| compound | space group | system | method | atomic volume [Å³/atom] | lab value |
|---|---|---|---|---|---|
| Au3Cu2 | C2/m | - | DFT-PBEsol | 14.9 | - |
| palladium (Pd) | - | -0.75% equibiaxial strain in (111) | TPSS | 14.8 | unstrained Pd (Fm-3m): volume 14.71 Å³/atom (diffraction) |
| ordered Ta0.5Nb0.5WB | Pm | - | r²SCAN+D3(BJ)-ATM | 13.6 | - |
| V4Mo | R-3m | at 16 GPa | r²SCAN+SOC | 12.8 | - |